Simulation summary

MgAl2Ti3O10 (P-1) | HSE06 | calculated least direct gap 4.51 eV
Se3S (P3121) | HSE06 | calculated least direct gap 2.48 eV
HgGa2S2 (P-3m1) | HSE06 | calculated least direct gap 1.42 eV
KNbTe2 (P-6m2) | HSE06 | calculated least direct gap 1.08 eV
alpha-PbO2-type GeO2 | HSE06 | calculated least direct gap 4.07 eV | calculated band gap with spin-orbit coupling 4.07 eV | density 6.37 g/cm³ | energy above competing phases 39 meV/atom; vs experiment: GeO2 (rutile, P42/mnm): band gap = 4.68 eV, band gap = 4.68 eV (10 K, optical absorption); GeO2 (α): density = 6.239 g/cm³
PbAs2O6 (P63/mcm) | HSE06 | calculated least direct gap 4.29 eV
KLiSn2Te3 (P63mc) | HSEsol | calculated least direct gap 1.42 eV | calculated band gap with spin-orbit coupling 1.08 eV | density 5.07 g/cm³ | energy above competing phases 38 meV/atom
P2Se3 (P21/c) | HSE06 | calculated least direct gap 2.63 eV